Calculated properties

According to GGA-PBE, Sc3InN4 (R-3m) (+3.6% uniaxial strain along [1-100], other dimensions held) has a calculated minimum vertical band gap of 1.577 eV.
According to PBE0@PBE, the gallium aluminum phosphide GaAl$_4$P$_5$ (Cm, no. 8) (-1% biaxial strain parallel to (001)) has a calculated minimum vertical band gap of 3.502 eV.
According to HSE06@PBE, NaBiS2 (R-3m) (+1.6% biaxial strain in the (0001) plane, other dimensions held) has a calculated minimum vertical band gap of 2.220 eV. In experiments on NaBiS2 (alloy, Fm-3m), the band gap is 1.4 eV (nanostructure, optical absorption).
At the HSE level, SnSiO$_4$ (P-6m2, no. 187) (keeping the TiSiO$_4$ lattice) shows a calculated minimum vertical band gap of 5.320 eV.